First-principles data

Mn₉O₁₆Zn₃ (space group P4̄m2, no. 115); DFT-HSE06; calculated band gap 2.8 eV
BaLa₂O₄ (space group Fd3̄m, no. 227); DFT-r2SCAN; calculated band gap 4.0 eV
GeO (germanous oxide) (space group P2₁2₁2₁, no. 19); r²SCAN+rVV10; calculated band gap 1.0 eV
B₆Er₂Ni₃ (space group Cmmm, no. 65); DFT-r2SCAN (remark: 4f levels left out); calculated band gap 0.0 eV
Ti3MoN4 (space group Pm-3m); DFT-r2SCAN; calculated band gap 0.0 eV
K₂PdSe₂ (space group Immm, no. 71); DFT-HSE06; calculated band gap 1.6 eV
Cd₂MgTe₄Zn (space group I4̄2m, no. 121); DFT-HSE06; calculated band gap 2.1 eV
BaPd₂S₄ (space group P2₁/m, no. 11); TASK; calculated band gap 0.7 eV
SiS (space group Pnma); r²SCAN+rVV10; calculated band gap 0.0 eV
zinc-blende aluminium nitride; DD-r²SCANH; calculated band gap 5.6 eV; vs experimental value: band gap = 5.4 eV (zincblende, indirect)
Gd₃O₁₂Sb₅ (space group I4̄3m, no. 217); DFT-HSE06; calculated band gap 4.2 eV
Cd₅STe₄ (space group I4̄, no. 82); DFT-HSE06; calculated band gap 1.6 eV
NaO₆ScSi₂ (space group C2/c, no. 15); DFT-HSE06; calculated band gap 7.1 eV
CdTeO₄ (cadmium tellurate) (space group Pbcn, no. 60); DFT-HSE06; calculated band gap 2.8 eV
Au₂Se₄SiSr (space group C222₁, no. 20); DD-RSH-CAM with spin-orbit coupling; calculated band gap 1.6 eV
Cd₃O₁₁Ta₆ (space group P3̄m1, no. 164); DFT-HSE06; calculated band gap 1.2 eV
Cu₂GeHgSe₂Te₂ (space group C2, no. 5); DFT-HSE06; calculated band gap 0.4 eV
SbS2 (space group P21); G0W0 with spin-orbit coupling; calculated band gap 1.9 eV
La₂O₅Sr₂ (space group Cmcm, no. 63); DFT-HSE06; calculated band gap 4.5 eV
YSc(BO3)2 (space group R-3); DD-r²SCANH with spin-orbit coupling; calculated band gap 8.3 eV
ScInS3 (space group I41/amd); DFT-HSE06; calculated band gap 2.4 eV
MgPb₃ (space group P6̄m2, no. 187); DFT-r2SCAN; calculated band gap 0.0 eV
Mg₂O₁₂Zr₅ (space group P1̄, no. 2); DD-r²SCANH with spin-orbit coupling; calculated band gap 6.6 eV
Ca₃O₄Zn (space group P4/mmm, no. 123); r²SCAN+rVV10; calculated band gap 3.0 eV
Cu₃Mn (space group Pm3̄m, no. 221); DFT-r2SCAN; calculated band gap 0.0 eV
BrCrTe (space group Pmmn, no. 59); DFT-HSE06; calculated band gap 0.0 eV
TaON (space group C2/m); DD-RSH-CAM with spin-orbit coupling; calculated band gap 3.9 eV; vs experimental value: band gap = 2.03 eV (powder, optical)
AlGa₇O₁₂ (space group P1̄, no. 2); an optimally tuned hybrid with spin-orbit coupling; calculated band gap 5.3 eV
Hg₃MgSe₄ (space group P4̄3m, no. 215), start: HSE06; G0W0 from HSE06 with spin-orbit coupling; calculated band gap 0.9 eV
kesterite-type Ag₂GeS₄Zn; DFT-HSE06; calculated band gap 2.2 eV; vs experimental value: Ag2GeS4Zn (phase not stated): band gap = 2.5 eV (powder)
Ca₄O₂₀Si₄Sn₃Ti (space group P1̄, no. 2); PBE0; calculated band gap 6.0 eV
AlHgSr (space group Pnma, no. 62); DFT-r2SCAN; calculated band gap 0.0 eV